[DFT (LDA)] trigonal Bi2Mg3 (space group P-3m1, No. 164), same cell size and shape as Mg3Sb2: bulk modulus = 58 GPa; vs measured: unstrained Bi2Mg3 (trigonal CaAl2Si2-type, P-3m1): bulk modulus = 37 GPa (300 K, equation of state fit to powder XRD)